Task: estimate the DFT (r2SCAN) result for Ag₂CoAl in P3m1, trigonal (pressure: 2.5 GPa).
Answer: total magnetic moment per atom 0.39 μB/atom

Q: What does DFT (LDA) give for AlCu in P6̄m2, hexagonal (+2.4% (0001) biaxial strain)?
A: The DOS within ~0.2 eV of EF is 0.262 states/eV per atom, the strain energy is 8.861 meV atom⁻¹ and the average of the two in-plane principal stresses (tension taken as positive) is 4.332 GPa.

Task: estimate the rVV10 result for MoWTe₄ in P6̄m2, hexagonal.
Answer: calculated electronic band gap 0.73 eV

Task: estimate the MACE-MPA-0 (machine-learned potential) result for Ta₃GeO₈ in I4̄2m, tetragonal.
Answer: average volume per atom 11.6 Å³/atom

Q: What does DFT-PBEsol give for LiYCu₄ in F4̄3m, cubic (-2.25% [110] uniaxial strain, lateral dimensions fixed)?
A: The calculated electronic band gap is 0.00 eV.

Q: What does DFT-PBE give for FeCo₃B₄ in Pm, monoclinic (+1% [001] uniaxial strain)?
A: The average volume per atom is 7.8 Å³/atom.

Task: estimate the WC result for HfNb₂N₃ in C2/m, monoclinic (remark: doubtful: it includes the strain energy of another functional's geometry).
Answer: enthalpy of formation -1.44 eV atom⁻¹

Q: What does DFT (r2SCAN) give for Fe₃Ni₄ in C2/m, monoclinic?
A: The total magnetic moment per atom is 1.64 μB/atom.

Q: What does PBE+D3(BJ) give for Ga2TeSe in P3m1 (-1.2% biaxial strain in the (0001) plane)?
A: The electron effective mass m* is 0.09 m_0.

Q: What does DFT-PBE give for FeCoAl₂As₂ in R3̄m, rhombohedral (+1% (112̄0) biaxial strain)?
A: The average volume per atom is 15.2 Å³/atom.

Q: What does DFT (r2SCAN) give for SrFe2P4O14 in P-1 (spins alternating (001) planes)?
A: The largest on-site spin moment is 3.979 μB.

Q: What does DFT (r2SCAN) give for InAlN₂ in P6̄m2, hexagonal (pressure: 16 GPa)?
A: The average volume per atom is 11.7 Å³/atom.

Q: What does spline MEAM (force field) give for hexagonal diamond Si in P63/mmc (+1% biaxial strain in the (10-10) plane)?
A: The strain energy is 2.736 meV atom⁻¹ and the average of the two in-plane principal stresses (tension taken as positive) is 2.211 GPa.

Task: estimate the DFT (LDA) result for ThCr2Si2-type LaCo2P2 in I4/mmm.
Answer: total magnetic moment per atom 0.11 μB/atom
Measurements on it find a saturation moment per atom of 0.156 μB (tetragonal, magnetic measurement).

Task: estimate the DFT-PBEsol result for AuCu₃O₂ in R3̄m, rhombohedral.
Answer: average volume per atom 13.7 Å³/atom

Q: What does DFT-PBE give for LaYAl₂O₆ in R32, rhombohedral?
A: The calculated lowest direct bandgap is 4.652 eV.

Q: What does rev-vdW-DF2 give for PbSn₅O₆ in P4mm, tetragonal (+3% biaxial strain in (001), no Poisson relaxation)?
A: The strain energy is 15.03 meV atom⁻¹ and the average of the two in-plane principal stresses (tension taken as positive) is 4.347 GPa.

Q: What does RPBE give for an ultrathin sheet of TiSnS₄ (in the ZrSnS₄ lattice)?
A: The electron affinity (EA) is 6.32 eV.

Q: What does DFT (r2SCAN) give for Pb₄SnS₂Te₃ in C2/m, monoclinic (-1% (001) biaxial strain)?
A: The calculated electronic band gap is 0.19 eV.

Task: estimate the SevenNet-l3i5 (machine-learned potential) result for SnGeSi₁₄ in P4̄m2, tetragonal.
Answer: K0 82 GPa

Task: estimate the DFT-PBEsol result for Ta₂CrC₃ in Immm, orthorhombic (+2% (001) biaxial strain).
Answer: DOS within ~0.2 eV of EF 0.368 states/eV per atom, spin polarisation near the Fermi level 14.43 %, largest on-site spin moment 2.075 μB, strain energy 15.42 meV atom⁻¹ and average of the two in-plane principal stresses (tension taken as positive) 11.75 GPa

Q: What does DFT-PBEsol give for Cu₂GaInO₄ in P3̄m1, trigonal?
A: The Hill shear modulus is 43.63 GPa, the VRH Young's modulus is 119.0 GPa, the single-crystal elastic constant C11 is 188.3 GPa, the single-crystal elastic constant C12 is 86.35 GPa and the single-crystal elastic constant C13 is 110.8 GPa.

Task: estimate the rVV10 result for ScVSiGe in Pmc2₁, orthorhombic.
Answer: DOS within ~0.2 eV of EF 0.403 states/eV per atom

Task: estimate the DFT (LDA) result for Na₂PtO₂ in Immm, orthorhombic (+1.2% (001) biaxial strain).
Answer: calculated lowest direct bandgap 1.683 eV

Q: What does PBE0 give for LiMnO2 in P2/c (at 6 GPa)?
A: The largest on-site spin moment is 3.678 μB.
When LiMnO2 (Pmmn) at ambient pressure is measured, the ordered moment is 3.69 μB (for Mn, 11 K, neutron powder diffraction).

Q: What does DFT-PBE give for hexagonal WO₃ in P6/mmm, hexagonal (-0.5% [112̄0] uniaxial strain)?
A: The strain energy is 0.492 meV atom⁻¹ and the uniaxial normal stress (compression negative) is -1.769 GPa.

Task: estimate the DFT-PBEsol result for MgZn₃S₃Te in P3m1, trigonal (+1.5% [112̄0] uniaxial strain).
Answer: average volume per atom 22.2 Å³/atom

Task: estimate the CHGNet 0.3.0 (machine-learned potential) result for CaCr₄O₈ in R3̄m, rhombohedral.
Answer: average volume per atom 12.9 Å³/atom

Task: estimate the DFT-PBEsol result for IrCu2NiAl4 in Pmm2.
Answer: average volume per atom 12.8 Å³/atom

Q: What does DFT-PBE give for TaNb₂PO₁₀ in Pm, monoclinic?
A: The average volume per atom is 15.7 Å³/atom.

Q: What does MACE-MPA-0 (machine-learned potential) give for ScSbO3 in R-3 (remark: doubtful: it relaxed to a cell whose proportions differ from the given one's by over 8%)?
A: The Hill shear modulus is 26.86 GPa, the VRH Young's modulus is 69.38 GPa, the single-crystal elastic constant C11 is 168.5 GPa, the single-crystal elastic constant C12 is 81.42 GPa, the single-crystal elastic constant C13 is 21.74 GPa and the single-crystal elastic constant C33 is 44.89 GPa.

Q: What does DFT-PBE give for Ni₂AlAs in Pmc2₁, orthorhombic (+3% (100) biaxial strain)?
A: The calculated electronic band gap is 0.00 eV.